Pt3Tl2 (P63/mmc): calculated and measured properties

Volume
- calculated, r2SCAN: 19.64 Å³/atom
- calculated, r2SCAN+rVV10: 19.3 Å³/atom
- measured: 19.11 Å³/atom (diffraction)

Debye temperature
- calculated, r2SCAN: 211 K
- measured: 218 K (hexagonal Pt3Tl2 type, single crystal, calorimetric, low-temperature heat capacity)

Band gap
- calculated, r2SCAN: 0.00 eV
- calculated, r2SCAN+rVV10: 0.00 eV
- measured: 0 eV (hexagonal Pt3Tl2 type, metallic, no gap)